Computed values

As measured, CrB2 (P6/mmm) has an ordered moment of 0.5 μB (hexagonal C32 (AlB2-type), single crystal, for Cr, neutron scattering). According to WC, AlB2-type CrB2 in P6/mmm has a density of electronic states g(E) within roughly 0.2 eV on either side of the Fermi level of 0.803 states/eV per atom, an average vF of 2.703 10⁵ m/s, a spin polarization near EF of 52.40 % and a maximum site-projected spin moment of 0.802 μ_B.

According to rSCAN, Cu4MgCd3Bi4 in P-43m has a density of electronic states g(E) within roughly 0.4 eV on either side of the Fermi level of 0.303 states/eV per atom.

According to DFT (PBEsol), MnCoCdSi in P4mm (+1.2% biaxial strain in the (100) plane) has a net magnetization of 0.63 μB/atom.

At the MACE-MPA-0 (machine-learned potential) level, ZrNi5Ag2 in I4/mmm shows a cell volume per atom of 13.8 Å³ per atom.

At the DFT (PBEsol) level, AlAg3Cu4 in Pmm2 shows an E_form of 0.00 eV per atom.

At the EAM (force field) level, WPt2Co in Cmcm shows a cell volume per atom of 14.6 Å³ per atom.

According to hybrid DFT (HSE06), cubic perovskite BaNbO3 in Pm-3m (external pressure of 6 GPa) has a calculated Eg of 0.00 eV.

At the DFT (PBEsol) level, Ag2GeO3 (silver metagermanate) in Imm2 shows a cell volume per atom of 14.1 Å³ per atom.

At the r²SCAN+rVV10 level, C20H14F4O4 in P-1 (external pressure of 0.5 GPa) shows a calculated Eg of 2.59 eV.

Experiment gives unstrained RuO4 (monoclinic, C2/c) a density of 3.29 g/cm³ (relative density). At the r²SCAN+D3(BJ) level, RuO4 (ruthenium tetroxide) in C2/c (uniaxial [100] strain of -0.75%) shows a cell parameter a of 9.075 Å, a unit cell dimension b of 4.313 Å, a unit-cell edge length c of 8.275 Å, a theoretical density of 3.783 g/cm^3, an average nearest-neighbor distance of 1.688 Å and a minimum first-shell distance around Ru of 1.688 Å.

At the DFT (PBEsol) level, Zr5IrGa2 in I4/mmm (remark: without LO-TO splitting) shows an ω_max(Γ) of 227 cm^-1.

According to TM, ScICl in P-1 (remark: doubtful: a label or description may not fit the structure that was computed) has a density of electronic states g(E) within roughly 0.4 eV on either side of the Fermi level of 0.743 states/eV per atom.

According to HSE12s, ZrHf2N in P4/nmm (remark: without LO-TO splitting) has an ω_max(Γ) of 516 cm^-1.

At the SevenNet-l3i5 (machine-learned potential) level, YGa2Sb in P4/mmm shows a bulk elastic modulus of 56 GPa.

According to hybrid DFT (HSE06), AgAuCdSiSe4 in I-4 (remark: doubtful) has a hole conductivity effective mass (directional harmonic mean) of 0.278 mₑ.

At the PET-OMat-S (machine-learned potential) level, LiUFe4Sb4 in Cmmm shows a cell volume per atom of 19.8 Å³ per atom.

At the r²SCAN+D3(BJ) level, C28H24N2O4Te4 in P-1 shows a conduction-band effective mass of 0.85 mₑ.

According to PET-OMat-S (machine-learned potential), Zr2TaMoGe2 in Pmc21 has a cell volume per atom of 18.1 Å³ per atom.

At the BEEF-vdW level, ZrTiNi2Ge4 in P4mm shows an E_form of -0.47 eV per atom.

According to vdW-DF2, Ag6Cu in C2/m (remark: doubtful) has a density of electronic states g(E) within roughly 0.2 eV on either side of the Fermi level of 0.248 states/eV per atom.

According to mBEEF, Hf2Cu2AlSiAs2 in P-4m2 has a density of electronic states g(E) within roughly 0.2 eV on either side of the Fermi level of 0.187 states/eV per atom.

According to DFT (PBEsol), Pd8CuAuIn6 in I4/mmm has a density of electronic states g(E) within roughly 0.4 eV on either side of the Fermi level of 0.351 states/eV per atom.

According to vdW-DF2, In3Ga3Sb2As4 in P3m1 has a cell volume per atom of 31.8 Å³ per atom.

According to DFT (PBEsol), NbFeIrNi in Pmmm has an orbital part of the moment on the most strongly magnetic element of 0.069 μ_B.